chalcopyrite copper indium sulfide (space group I-42d, No. 122)
functional: PET-OMat-S (machine-learned potential)
formation energy: -0.49 eV per atom
observed: formation enthalpy = -222 kJ/mol (give or take 0.034, from 902 to 1,110 K, by Knudsen-cell mass spectrometry)

CuHg2GaSe4 (space group I-4), Sn substituting for Ga, 1 in 5
functional: rMS-RPBEl
remark: doubtful: it includes the strain energy of another functional's geometry
substitution energy: 1.12 eV

Ag6Al (space group C2/m, No. 12), (001) face, 18.8 Å film
functional: HSE06
remark: doubtful: it includes the strain energy of another functional's geometry
surface energy γ: 0.96 J m-2

La4Cu3S4O4 (space group Fmm2, No. 42), neutral Cu vacancy defect (VCu) (site 2 of 2), 30-atom cell, from the pure elements
functional: HSE06
remark: doubtful: it includes the strain energy of another functional's geometry
E_f: 1.72 eV

TaWMo2 (space group Imm2, No. 44), (010) face, 4.5 Å film
functional: r²SCAN
surface energy γ: 3.09 J m-2

Zr2TiN2 (space group C2/m, No. 12), neutral Ti-on-Zr antisite defect (TiZr) (4-fold site), 30-atom cell, from the pure elements
functional: MACE-MPA-0 (machine-learned potential)
E_f: 0.05 eV

Ni2In3 (space group P-3m1), V substituting for Ni, 1 in 12
functional: r²SCAN+rVV10
remark: doubtful: it includes the strain energy of another functional's geometry
substitution energy: 1.31 eV

CoNi3Al2 (space group P4mm, No. 99), Ga substitutional on Al (GaAl) (next to 4 Co and 4 Ni), 1 in 8
functional: MACE-MPA-0 (machine-learned potential)
substitution energy: 0.53 eV

FePt3 (space group P4/mmm), Cr substituting for Fe, 1 in 8
functional: r²SCAN
remark: doubtful: it includes the strain energy of another functional's geometry
substitution energy: -0.09 eV

ZrNiCu4 (space group F-43m, No. 216)
functional: v2-sregTM
average DOS within approximately ±0.4 eV of the Fermi level: 0.486 states/eV per atom

Ti4N2AsSb (space group P-6m2, No. 187), Si substitutional on As (SiAs), 1 in 4
functional: PET-OMat-S (machine-learned potential)
substitution energy: 0.74 eV

Ge2SiN4 (space group R3m, No. 160)
functional: B3LYP
computed band gap: 3.69 eV